Calculated properties

formula; space group; system; functional; remark; result; experiment
MgCd6Se3Te4; R3m; In substituting for Cd (site 5 of 6), site fraction 1/18; HSE12s; doubtful; "computed maximum bandgap in the neighbourhood of the Fermi energy 0.456 eV; net spin magnetic moment per cell 0.366 Bohr magnetons; maximum site-projected spin moment 0.054 Bohr magnetons"; -
Ge3S2Se; P21/m; P substituting for S (site 1 of 2), 12.5% P; HSE06; -; "computed maximum bandgap in the neighbourhood of the Fermi energy 0.534 eV; computed energy separation between the highest filled and lowest empty states 0.000 eV"; -
Ga8PAs4Sb3; Cm; -; HISS; -; "computed maximum bandgap in the neighbourhood of the Fermi energy 1.010 eV; computed energy separation between the highest filled and lowest empty states 1.010 eV"; -
Ba3IrC3N3; P63/m; -; r2SCAN; -; "computed maximum bandgap in the neighbourhood of the Fermi energy 0.688 eV; computed energy separation between the highest filled and lowest empty states 0.688 eV"; -
C2BiO3; C2/m; neutral vacant O site (5-fold site), periodic cell with 36 atoms; HSE06+D3(BJ); -; "computed maximum bandgap in the neighbourhood of the Fermi energy 2.159 eV; computed energy separation between the highest filled and lowest empty states 2.159 eV"; -
CdHg2S3; Cmc21; -; SCAN+rVV10; -; "computed maximum bandgap in the neighbourhood of the Fermi energy 0.252 eV; computed energy separation between the highest filled and lowest empty states 0.252 eV"; -
AgCuCdSiS4; I-4; -; r2SCAN+rVV10; -; "computed maximum bandgap in the neighbourhood of the Fermi energy 1.274 eV; computed energy separation between the highest filled and lowest empty states 1.274 eV"; -
In2GaP2As; I-4m2; Mg substituting for Ga, site fraction 1/5; HSE06; -; "computed maximum bandgap in the neighbourhood of the Fermi energy 1.309 eV; computed energy separation between the highest filled and lowest empty states 0.000 eV"; -
K2H2AlOF5; Cmcm; In substituting for Al, 1 in 4; LDA; -; "computed maximum bandgap in the neighbourhood of the Fermi energy 4.926 eV; computed energy separation between the highest filled and lowest empty states 4.926 eV"; -
PtTeSe4; -; 2D form; HSE06; -; "computed maximum bandgap in the neighbourhood of the Fermi energy 1.060 eV; computed energy separation between the highest filled and lowest empty states 1.060 eV"; -
Zn4P6N12Se; I-43m; As substituting for N, site fraction 1/24; r2SCAN; -; "computed maximum bandgap in the neighbourhood of the Fermi energy 3.530 eV; computed energy separation between the highest filled and lowest empty states 3.530 eV"; -
InGaZnO4; R3m; Br substituting for O (next to 3 Ga), site fraction 1/28; mBEEF; -; "computed maximum bandgap in the neighbourhood of the Fermi energy 1.734 eV; computed energy separation between the highest filled and lowest empty states 0.000 eV"; undoped InGaZnO4 (R-3m): band gap = 3.27 eV (powder, optical gap)
Mg2InSbN4; Pmn21; Ag substituting for Mg, 1 in 16; HSE06; doubtful: the cell isn't fully relaxed; "computed maximum bandgap in the neighbourhood of the Fermi energy 0.931 eV; computed energy separation between the highest filled and lowest empty states 0.931 eV; net spin magnetic moment per cell 1 Bohr magnetons; maximum site-projected spin moment 0.321 Bohr magnetons"; -
scheelite-type CaMoO4; I41/a; vanadium substituting for Ca, site fraction 1/8; optB88-vdW; -; "computed maximum bandgap in the neighbourhood of the Fermi energy 2.277 eV; computed energy separation between the highest filled and lowest empty states 0.514 eV"; undoped CaMoO4 (I41/a): band gap = 3.87 eV (powder, optical band gap)
orthorhombic LaInO3; -; Hf substituting for In, site fraction 1/8; vdW-DF; -; "computed maximum bandgap in the neighbourhood of the Fermi energy 3.103 eV; computed energy separation between the highest filled and lowest empty states 0.000 eV"; -
LaCuOTe; P4/nmm; -; DD-RSH-CAM; -; "computed maximum bandgap in the neighbourhood of the Fermi energy 2.678 eV; computed energy separation between the highest filled and lowest empty states 2.678 eV"; band gap = 2.4 eV (indirect)
Ag2CdSiSe4; I-42m; Hg substituting for Ag, site fraction 1/8; MGGAC; -; "computed maximum bandgap in the neighbourhood of the Fermi energy 1.110 eV; computed energy separation between the highest filled and lowest empty states 0.000 eV"; -
Cd7Se2Te5; R3m; neutral H interstitial, periodic cell with 42 atoms; r2SCANh; -; "computed maximum bandgap in the neighbourhood of the Fermi energy 0.656 eV; computed energy separation between the highest filled and lowest empty states 0.000 eV"; Cd7Se2Te5 (alloy, F-43m): band gap = 1.39 eV (film, 295 K, band-edge)
KTaN2; I-42d; neutral O interstitial, 32-atom cell; HSE06; -; "computed maximum bandgap in the neighbourhood of the Fermi energy 3.737 eV; computed energy separation between the highest filled and lowest empty states 3.737 eV"; undoped KTaN2 (Pbca): band gap = 2.5 eV (powder, diffuse reflectance)
KAg2SbSe4; I-42m; neutral vacant Se site, periodic cell with 32 atoms; HSE06; doubtful; computed maximum bandgap in the neighbourhood of the Fermi energy 1.078 eV; -
ZrSn4S7Se3; P3m1; neutral S self-interstitial, periodic cell with 45 atoms; r2SCAN0; -; "computed maximum bandgap in the neighbourhood of the Fermi energy 2.112 eV; computed energy separation between the highest filled and lowest empty states 2.112 eV"; -
CdZn3S3Te; R3m; neutral Zn self-interstitial, periodic cell with 32 atoms; GW (G₀W₀@r2SCAN); -; "computed maximum bandgap in the neighbourhood of the Fermi energy 2.607 eV; computed energy separation between the highest filled and lowest empty states 2.607 eV"; -
Hf3N2O3; Cm; -; HSE06; -; "computed maximum bandgap in the neighbourhood of the Fermi energy 4.424 eV; computed energy separation between the highest filled and lowest empty states 4.424 eV"; -
BiBr; P-1; Ge substituting for Bi (site 3 of 4), site fraction 1/16; HISS; -; "computed maximum bandgap in the neighbourhood of the Fermi energy 0.536 eV; computed energy separation between the highest filled and lowest empty states 0.536 eV; net spin magnetic moment per cell 1 Bohr magnetons; maximum site-projected spin moment 0.328 Bohr magnetons"; undoped BiBr (C2/m): band gap = 0.26 eV (4.2 K, scanning tunnelling spectroscopy away from step edges)
ZrSnS4; C2/m; neutral vacant S site (next to 2 Sn and 1 Zr), periodic cell with 36 atoms; HSE06+D3(BJ); -; "computed maximum bandgap in the neighbourhood of the Fermi energy 1.658 eV; computed energy separation between the highest filled and lowest empty states 0.000 eV"; -
K3TcC4N4O2; P-1; neutral vacant K site (4-fold site), periodic cell with 28 atoms; PBE0; -; "computed maximum bandgap in the neighbourhood of the Fermi energy 2.858 eV; computed energy separation between the highest filled and lowest empty states 0.000 eV; net spin magnetic moment per cell 1 Bohr magnetons; maximum site-projected spin moment 0.218 Bohr magnetons"; -
Ba3OS2; P-3m1; -; HSE06; -; "computed maximum bandgap in the neighbourhood of the Fermi energy 3.048 eV; computed energy separation between the highest filled and lowest empty states 3.048 eV"; -
CaPS3; -; sheet; r2SCAN; -; "computed maximum bandgap in the neighbourhood of the Fermi energy 3.192 eV; computed energy separation between the highest filled and lowest empty states 3.192 eV"; -
anatase TiO2; -; -; DD-RSH-CAM; -; "computed maximum bandgap in the neighbourhood of the Fermi energy 4.646 eV; computed energy separation between the highest filled and lowest empty states 4.646 eV"; band gap = 3.3 eV (anatase, 298 K, stated as direct)
chalcopyrite MgSiP2; I-42d; Zr substituting for Mg, 1 in 10; HSE06; -; "computed maximum bandgap in the neighbourhood of the Fermi energy 1.307 eV; computed energy separation between the highest filled and lowest empty states 0.290 eV; net spin magnetic moment per cell 2 Bohr magnetons; maximum site-projected spin moment 0.942 Bohr magnetons"; undoped MgSiP2 (chalcopyrite, I-42d): band gap = 2.34 eV (UV-vis-NIR transmittance)
ε-MoO3; -; -; HISS; -; "computed maximum bandgap in the neighbourhood of the Fermi energy 3.907 eV; computed energy separation between the highest filled and lowest empty states 3.907 eV"; MoO3 (orthorhombic layered, Pnma): band gap = 3.0 eV
M'-LuTaO4; P2/c; -; r2SCAN; -; "computed maximum bandgap in the neighbourhood of the Fermi energy 4.550 eV; computed energy separation between the highest filled and lowest empty states 4.550 eV"; -